First-principles data

crystal & symmetry & system & method & remark & top optical phonon [cm-1] & experiment \\
\hline
cubic perovskite strontium titanate & - & strained +1.12% in shear between [110] and [001] & r2SCAN+D3(BJ)-ATM & without LO-TO splitting & 545 & unstrained SrTiO3 (cubic perovskite, Pm-3m): highest zone-centre phonon 546.1 cm⁻¹ (single crystal, 300 K, FTIR reflectivity) \\
monoclinic stannane (SnH₄) & C2/c & - & rVV10 & without LO-TO splitting & 1868 & - \\
rhombohedral Zn₂KBO₃Cl₂ & R32 & under biaxial strain of +1.5% in the (0001) plane & PBE0 & without LO-TO splitting & 1258 & - \\
Hf4SnPN2 & P-6m2 & - & HSE06 hybrid DFT & without LO-TO splitting & 514 & - \\
Zr4Hf3TiGe4 & I-42m & on the lattice of Zr4TiNb3Ge4 & r2SCAN meta-GGA & without LO-TO splitting & 299 & - \\
tetragonal PtRh₂Hf & P4/mmm & - & MACE-MPA-0 (machine-learned potential) & without LO-TO splitting & 181 & - \\
rhombohedral TlRbO₂ & R3̄m & - & DFT (PBEsol) & without LO-TO splitting & 411 & - \\
tetragonal CuSrBaO₂Se & I4/mmm & under biaxial strain of +1% in the (001) plane & DFT (PBEsol) & without LO-TO splitting & 457 & - \\